Formula & Symmetry & System & lab value & Functional & Result \\
\hline
ThCr2Si2-type Zn$_{2}$BaAs$_{2}$ & - & - & band gap = 0.23 eV (tetragonal ThCr2Si2-type (beta), ceramic, four-probe dc conductivity) & HSE06 & calculated least direct gap 0.76 eV; calculated band gap with spin-orbit coupling 0.22 eV \\
SnCs$_{6}$O & R3m & (21-31) face & - & r2SCAN+rVV10 & surface energy 0.18 J/m2 \\